DFT results

Within hybrid DFT (HSE06), tetragonal PbSr3S4 [P4/mmm, No. 123] (constrained to the BaSr3S4 lattice) (remark: doubtful: two programs disagree under PBEsol) is found to have a lowest ω_opt(Γ) (< 0 if imaginary) of -71.65 cm^-1. Within GFN1-xTB (tight binding), trigonal Ga2PAs [P3m1, No. 156] ([11-20], [1-100] shear strain component = +3.38%) is found to have a lowest ω_opt(Γ) (< 0 if imaginary) of 35.73 cm^-1. Within DFT-PBEsol, LaCu2Zn2 [I4/mmm] (+3% biaxial strain in the (110) plane) (remark: without LO-TO splitting) is found to have a highest-frequency Γ mode without LO–TO splitting of 187 cm^-1. Pb2SnSTe2 [P3m1] (+1.6% biaxial strain in the (0001) plane) was studied in TPSSh, where its calculated direct band gap equals 0.770 eV, its strain energy E_s equals 2.940 meV/atom and its average in-plane stress (σ_xx + σ_yy)/2 (tensile > 0) equals 1.006 GPa. Ba2MgS3 [P-3m1] was studied in HSE06+BSE, where its RI at 589 nm (incl. excitons) equals 2.541. Within TM, tetragonal LaAu2Si2 [I4/mmm, No. 139] is found to have a mean density of states in a window of roughly ±0.2 eV centred on E_F of 0.257 states/eV per atom. Within DFT (LDA), rhombohedral LaHI2 [R3m, No. 160] is found to have an orientationally averaged effective hole mass (harmonic average) of 1.441 mₑ. Within DFT-PBEsol, HfTaCoNi [Amm2] is found to have a calculated VBM–CBM gap of 0.00 eV. Zn2Hg2SeTe3 [P3m1] (-0.8% biaxial strain in the (10-10) plane) was studied in HISS, where its calculated direct band gap equals 0.664 eV, its strain energy E_s equals 1.171 meV/atom and its average in-plane stress (σ_xx + σ_yy)/2 (tensile > 0) equals -0.755 GPa. chalcopyrite-type ZnSnSb2 (uniaxial strain ε = -1% along [110]) was studied in PET-MAD-S 1.6+D3(BJ) (machine-learned potential), where its lowest ω_opt(Γ) (< 0 if imaginary) equals 55.46 cm^-1. IrSn2 [Fm-3m] was studied in r2SCAN+SOC, where its atomic volume equals 21.5 Å^3/atom. When IrSn2 (Fm-3m) is measured, the volume is 21.22 Å³/atom (diffraction). Within hybrid DFT (HSE06), hexagonal Sc2Se [P63/mmc, No. 194] (remark: doubtful: it includes the strain energy of another functional's geometry) is found to have an enthalpy of formation of -1.11 eV/atom.